Simulation summary

a (110)-oriented Sc₃PtNi₂ surface in P4/mmm, #123 (9.0 Å film) was studied in BEEF-vdW, where its work function φ equals 3.7 eV. A neutral O vacancy (site 5 of 8) in Cd₄Sn₅GeO₁₆ in P1̄, #2 (26-atom cell, from the pure elements) was studied in HSE, where its defect formation energy equals 2.8 eV. Ga5Al3Se7S in P3m1 was studied in rVV10, where its enthalpy of formation equals -0.6 eV per atom. Mg₂GePbP₄ in I4̄, #82 was studied in GGA-PBEsol, where its average volume per atom equals 24 Å3/atom. Within r²SCAN, TiMn₂Ga₅ in I4/mmm, #139 (remark: without LO-TO splitting) is found to have a highest Γ-point phonon frequency of 263 cm⁻¹. Within GGA-PBEsol, a (112̄0)-oriented Hf₃ZrBi₂P₂ surface in P3m1, #156 (7.6 Å film) is found to have a work function φ of 4.1 eV. The (110) surface of Sc4CoCu3 in P4/mmm (4.5 Å film) was studied in GGA-PBEsol, where its net spin moment equals 0.0 μ_B/atom. a (110)-oriented Ta₃Mo₂Fe surface in P4/mmm, #123 (4.5 Å film) was studied in GGA-PBEsol, where its work function φ equals 4.5 eV. a (001)-oriented Cs₂BaI₄ surface in C2/m, #12 (9.3 Å film) was studied in r²SCAN, where its E_vac − E_CBM equals 1.8 eV. Cu substituting for Pd (11-fold site) in Ca2Pd6Ga in C2/m (1 in 24) was studied in r²SCAN+SOC, where its electronic DOS in a window of about ±0.4 eV centered on the Fermi energy equals 0.345 states/eV per atom. Within rMS-RPBEl, a neutral W vacancy in Ta₂W₂Ru in I4/mmm, #139 (25-atom cell, from the pure elements) (remark: doubtful: it includes the strain energy of another functional's geometry) is found to have a defect formation energy of 3.4 eV. Within HSE, Co substituting for Fe (next to 4 Fe, 3 Ni and 5 Pt) in Fe5Pt4Ni4 in P-1 (1 in 10) (remark: doubtful: it includes the strain energy of another functional's geometry) is found to have an energy of substitution of 0.0 eV. niobium disulfide in P6̄m2, #187 was studied in rVV10, where its electronic DOS in a window of about ±0.4 eV centered on the Fermi energy equals 0.738 states/eV per atom. Within r²SCAN, cubic SRO is found to have an electronic DOS in a window of about ±0.4 eV centered on the Fermi energy of 0.273 states/eV per atom, a spin polarization near the Fermi level of -55.90 %, a modulus of rigidity (Hill average) of 95.85 GPa, a VRH Young's modulus of 244.7 GPa, a c11 of 361.2 GPa and a c12 of 93.06 GPa. In the lab, SrRuO3 (Pnma) shows a shear modulus of 60.1 GPa (sound velocities) and a Young's modulus of 161 GPa (sound velocities). Sr4Al2Ge2AsP in Pm was studied in PBE0-1/3, where its calculated bandgap equals 1.8 eV. Sc₂AlP₃ in C222, #21 was studied in HSE (remark: doubtful), where its orientationally averaged effective hole mass (harmonic average) equals 1.623 m0. Within rVV10, monoclinic Ba₂BiSbO₆ (remark: doubtful: it includes the strain energy of another functional's geometry) is found to have an enthalpy of formation of -2.2 eV per atom. Within PET-OMAD-S (machine-learned potential), BaScAu in P4/nmm, #129 is found to have a lowest zone-centre optic mode frequency (negative when imaginary) of 46.61 cm⁻¹. Within r²SCAN, a neutral In vacancy (site 2 of 3) in In₅Al in Cmmm, #65 (36-atom cell) (remark: doubtful: the cells may differ in a second way, such as a distortion that only some of them made, so their differences needn't come from the stated change) is found to have an average outward movement of the atoms coordinating the defect site of -0.223 Å and a maximum atomic displacement in the host lattice of 0.966 Å. The (100) surface of Co2Ni3Al2 in C2/m (7.5 Å film) was studied in r²SCAN (remark: doubtful), where its work function φ equals 4.2 eV. Substitutional Te on the S site (next to 1 Sn and 2 Ti) in a sheet of Hf₂Ti₂SnS₁₀ (1 in 30) was studied in PET-MAD-S 1.6 (machine-learned potential), where its energy of substitution equals 0.8 eV. K₂NaH₃Cl₆ in C2/m, #12 was studied in HSE, where its ρ equals 1.534 g cm⁻³, its average nearest-neighbor distance equals 1.929 Å, its lattice parameter a equals 8.155 Å, its unit-cell parameter b equals 14.13 Å, its c lattice constant equals 6.543 Å and its conventional unit cell angle β equals 114.5 °. Within GGA-PBEsol, a neutral S vacancy (6-fold site) in Ba₆ZrS₈ in Fm3̄m, #225 (30-atom cell) (remark: doubtful: the moment doesn't fit the electron count, so bands are partly filled on this k-mesh) is found to have a net magnetic moment of the simulation cell (spin only) of 0.560 μ_B and a highest spin magnetic moment among all atomic sites of 0.017 μ_B. Within r²SCAN+SOC, Sr2AuAl in R3m (remark: doubtful) is found to have a Fermi velocity averaged over the Fermi surface of 3.761 10⁵ m/s.